Calculated properties

B3LYP predicts that tetragonal ordered Hf0.5Ti0.5O2 [P-42_1m] (+1% uniaxial strain along [100]) has a calculated minimum direct band gap of 4.204 eV.

rev-vdW-DF2 gives monoclinic Al2B3N4As [Cm] (at 4.5 GPa) a mean density of states in a window of roughly ±0.2 eV centred on E_F of 0.028 states/eV per atom.

hybrid DFT (HSE06) gives a sheet of TiVTe4 (remark: doubtful: this k-mesh is coarse for a metal) an E_vac − E_F of 5.01 eV.

When FeSe (P4/nmm) is measured, a = 3.773, c = 5.524 Å (tetragonal anti-PbO type, powder) and the density is 6.7 g/cm³ (300 K). rev-vdW-DF2 predicts that FeSe [P4/nmm] (remark: doubtful) has a lattice parameter a of 3.643 Å, a lattice parameter c of 5.478 Å, a D_calc of 6.158 g/cm³ and a mean nearest-neighbour (NN) spacing of 2.300 Å.

DFT (PBE) predicts that Ti3VSi4 [Pmmm] (+1.5% biaxial strain in the (010) plane) (remark: doubtful: the average over energy may be far from the value at the Fermi level itself, and can even change the other way) has a mean density of states in a window of roughly ±0.2 eV centred on E_F of 0.682 states/eV per atom.

PET-OMat-S (machine-learned potential) gives tetragonal InAl2NAs2 [I-4m2] a lowest zone-center optical phonon frequency (negative if imaginary) of 56.84 cm^-1.

DFT (PBEsol) gives tetragonal ordered CdS0.5Se0.5 [P-4m2] a lowest zone-center optical phonon frequency (negative if imaginary) of 48.27 cm^-1.

DFT (PBE) gives BaPbGe2O6 [P4/mmm] (remark: doubtful) a mean density of states in a window of roughly ±0.2 eV centred on E_F of 0.083 states/eV per atom.

DFT (r2SCAN) gives orthorhombic ordered W0.5Mo0.5GeSi [Amm2] a volume of 14.2 Å3/atom.

DFT (PBEsol) predicts that rhombohedral Na2HfMoO6 [R3] (remark: doubtful) has an electron effective mass of 0.58 m_e.

DFT-LDA predicts that orthorhombic TaWMo2Se8 [Pmm2] (+2.25% biaxial strain in the (010) plane) has a mean density of states in a window of roughly ±0.4 eV centred on E_F of 0.246 states/eV per atom.

DFT (PBEsol) gives trigonal ordered Ga0.5Al0.5As [P3m1] (remark: doubtful) an ε(0) of 13.7.

optB88-vdW gives W2MoReS8 [Imm2] (-2.4% uniaxial strain along [100]) a mean density of states in a window of roughly ±0.4 eV centred on E_F of 0.221 states/eV per atom, an E_strain of 5.450 meV per atom and an axial stress under uniaxial loading (tensile positive) of -4.297 GPa.

DFT (PBEsol) gives Co3NiCu3Zn [P-6m2] (at 8 GPa) a relative volume change of -3.709 %.

In the lab, unstrained ZnGeN2 (Pna21) shows a band gap of 3.4 eV (photoluminescence). PBE0@PBE gives orthorhombic zinc germanium nitride [Pna2_1] (-0.5% biaxial strain in the (001) plane) a calculated minimum direct band gap of 3.646 eV.

SevenNet-l3i5 (machine-learned potential) predicts that tetragonal Pb3HfSn2O9 [P4/mmm] (remark: without LO-TO splitting) has a highest phonon wavenumber at q = 0 (without LO–TO splitting) of 716 cm^-1.

DFT (PBE) gives NaAg3Li4S4 [P-43m] a lattice parameter a of 6.057 Å, a D_calc of 3.755 g/cm³, a mean nearest-neighbour (NN) spacing of 2.611 Å, a d_min(Li–first shell) of 2.587 Å and a longest Li–neighbour distance in the first coordination sphere of 2.635 Å.

DFT (PBEsol) gives rhombohedral silver cobalt oxide (AgCoO2) [R-3m] (+1.5% uniaxial strain along [0001]) a lowest zone-center optical phonon frequency (negative if imaginary) of 87.89 cm^-1.

SevenNet-l3i5+D3(BJ) (machine-learned potential) gives monoclinic Mg2Ga2O5 [P2_1/m] a volume of 12.0 Å3/atom.

DFT (PBEsol) predicts that tetragonal NaZnP [P4/nmm] (+3% uniaxial strain along [001]) has a volume of 18.7 Å3/atom.

DFT (PBEsol) gives hexagonal CaAgAs [P6_3/mmc] a Voigt–Reuss–Hill shear modulus of 32.89 GPa, a VRH Young's modulus of 83.65 GPa, a stiffness matrix element C11 of 144.1 GPa, a stiffness matrix element C12 of 71.50 GPa, a stiffness matrix element C13 of 28.22 GPa and a stiffness matrix element C33 of 67.09 GPa.

DFT (PBEsol) gives monoclinic Ga2HgSn [Cm] (on the lattice of HgPb2Sn) a mean nearest-neighbour (NN) spacing of 2.899 Å and a Ga-site bond length averaged over the 12 nearest neighbours of 3.183 Å.

DFT (r2SCAN) gives Ni4GeSi3 [P21] (at 6 GPa) a volume of 11.9 Å3/atom.

HSE06@PBE predicts that trigonal ordered Ga0.5Al0.5N [P3m1] has a calculated electronic band gap of 3.89 eV.

vdW-DF2 gives Ru3Ir [Pmm2] (remark: doubtful) an average v_F of 4.637 10⁵ m/s.

DFT (r2SCAN) predicts that cubic tantalum metal (Ta) [Im-3m] (+2% biaxial strain in the (001) plane) has a mean density of states in a window of roughly ±0.2 eV centred on E_F of 1.314 states/eV per atom and an average v_F of 5.846 10⁵ m/s.

B3LYP gives monoclinic InAlS3 [Cm] (-3% uniaxial strain along [010], other dimensions held) a calculated minimum direct band gap of 3.033 eV.

r2SCAN+rVV10 predicts that rhombohedral ordered ScIn0.5Ga0.5O3 [R3] (+0.5% biaxial strain in the (0001) plane) (remark: doubtful) has a directionally averaged hole effective mass (harmonic mean) of 2.268 m_e.

PBEsol+D3(BJ)-ATM gives tetragonal NaMgAs [P4/nmm] a bulk elastic modulus of 39 GPa.

Stillinger-Weber (force field) gives Cd2Zn2S3Se [Pmm2] a volume of 22.9 Å3/atom.

Measurements on InAs (F-43m) find a volume of 27.79 Å³/atom (diffraction). DFT (PBE) gives B1 indium(III) arsenide a volume of 23.9 Å3/atom.

DFT (PBE) gives Ca3Ni4As4 [I-43m] a maximum site-projected spin moment of 0.000 Bohr magnetons.